## Y3NbO7 (Pnma)
r2SCAN meta-GGA results
volume: 13 Å^3/atom

## Zn4SnSiO8 (P3m1)
SevenNet-l3i5+D3(BJ) (machine-learned potential) results
elastic constant C11: 47.73 GPa
elastic constant C12: 177.6 GPa
elastic constant C13: 84.49 GPa
elastic constant C33: 274.2 GPa
elastic constant C44: 0.92 GPa

## Ir2Sb5O12 (C2/m)
DFT (PBEsol) results
calculated E_gap: 0.0 eV

## Rh3Ni3Cu (Cm)
HSE12s results
net spin moment: 0.8 μB per atom

## CoNi5Al (I4mm)
r2SCAN meta-GGA results
remark: doubtful: it includes the strain energy of another functional's geometry
formation energy per atom: -0.1 eV atom⁻¹

## CsICl6 (R-3)
MS1 results
volume: 34 Å^3/atom

## Fe3CoNi4 (P4/mmm)
DFT (PBEsol) results
unit-cell edge length a: 2.457 Å
c: 14.15 Å
calculated density: 8.972 g/cm^3
average nearest-neighbor distance: 2.456 Å

## CsHSe (P2_1/m)
r2SCAN meta-GGA results
electron band mass: 0.38 m₀

## Zr3CrSe6 (R-3)
HSE06 hybrid DFT results
calculated E_gap: 0.0 eV

## Fe3Co (Immm), under biaxial strain of +4.5% in the (010) plane
MACE-MPA-0 (machine-learned potential) results
volume: 12 Å^3/atom

## Ag7Sn (Fmmm)
r2SCAN meta-GGA results
DOS near EF (about ±0.2 eV): 0.230 states/eV per atom
Voigt–Reuss–Hill shear modulus: 26.86 GPa
E_Hill: 73.73 GPa
VRH Poisson's ratio: 0.372
polycrystalline longitudinal sound velocity: 3.622 km s⁻¹
transverse elastic wave velocity in the polycrystal: 1.633 km s⁻¹

## MoOCl4 (I4)
optB88-vdW results
K0: 18 GPa

## WRhNi2 (P4/mmm), in the unit cell of TaRhNi2
DFT (PBEsol) results
transverse elastic wave velocity in the polycrystal: 2.583 km s⁻¹
Debye temperature ΘD from the average sound velocity: 369.9 K

## HfSnO4 (P4/nmm)
DFT (PBEsol) results
hole conductivity effective mass (directional harmonic mean): 0.942 m₀

## Tl5AuO2Se (P4/mmm), in the unit cell of Cs5AuO2Se
HSE06 hybrid DFT results
calculated E_gap: 0.8 eV

## TiWS2Se2 (P-3m1)
HSE06+D3(BJ) results
volume: 19 Å^3/atom

## CrSeO6 (P4/mmm)
CHGNet 0.3.0 (machine-learned potential) results
remark: without LO-TO splitting
highest-frequency Γ mode without LO–TO splitting: 633 1/cm

## Pu2Rh2In (P4/mbm), [100] axis strained by +2.4%, remaining dimensions unchanged
HSE06 hybrid DFT results
calculated E_gap: 0.0 eV

## Co3Pt2 (P-3m1), +1.5% biaxial strain in the (0001) plane
AM05 results
calculated E_gap: 0.0 eV

## Sn4N5 (C2/m)
DFT (PBEsol) results
formation energy per atom: 0.3 eV atom⁻¹

## Mn2RhN (P-6m2)
PBEsol+DMFT results
highest long-lived on-site d-electron moment in the paramagnetic (PM) phase: 0.910 μ_B
max. d-shell μ_inst: 2.244 μ_B
QP mass enhancement: 1.915

## InBi (P4/nmm), +3% biaxial strain in the (100) plane
DFT (PBEsol) results
remark: doubtful
average Fermi velocity: 6.659 10⁵ m/s
strain-induced change in total energy: 8.713 meV atom⁻¹

## InGa3PSb3 (Amm2), under biaxial strain of -3% in the (100) plane
HSE06 hybrid DFT results
calculated E_gap: 0.5 eV

## Zr3NbTa6Si8 (P1)
MACE-MPA-0 (machine-learned potential) results
K0: 193 GPa

## ZrNbGa (I4/mmm)
PET-OMAD-S (machine-learned potential) results
formation energy per atom: -0.5 eV atom⁻¹

## VMoPd8 (P4/m)
DFT (PBEsol) results
DOS near EF (about ±0.2 eV): 0.911 states/eV per atom
Voigt–Reuss–Hill shear modulus: 86.98 GPa
E_Hill: 231.1 GPa
elastic constant C11: 323.5 GPa
elastic constant C12: 153.4 GPa
elastic constant C13: 191.9 GPa

## Lu5HfN6 (C2/m)
DFT (PBEsol) results
volume: 13 Å^3/atom

## C15H30InN3O3S3 (P-1), at 1.5 gigapascals
r2SCAN+D3(BJ) results
unit-cell edge length a: 9.305 Å
b-axis lattice constant: 9.231 Å
c: 12.78 Å
calculated density: 1.751 g/cm^3
average nearest-neighbor distance: 1.178 Å
distance from oxygen to the closest atom in its first coordination shell: 1.263 Å
experimental value: C15H30InN3O3S3 (P-1): a = 9.588, b = 9.74, c = 13.79 Å (single crystal, 203 K, single-crystal X-ray diffraction, on the paper's own axes)

## γ-MoC, under biaxial strain of +0.75% in the (0001) plane
PET-OMAD-S (machine-learned potential) results
strain-induced change in total energy: 2.251 meV atom⁻¹
average in-plane normal stress (+ tensile, − compressive): 4.681 GPa

## Sc4SbS2 (Cmcm), under biaxial strain of -3% in the (001) plane
HISS results
calculated E_gap: 0.0 eV

## IrPdNi4Ge4Si2 (I4mm), under biaxial strain of +2.4% in the (100) plane, other dimensions fixed
DFT (PBEsol) results
calculated E_gap: 0.0 eV

## WPt2Co (Cmcm)
DFT-LDA results
volume: 14 Å^3/atom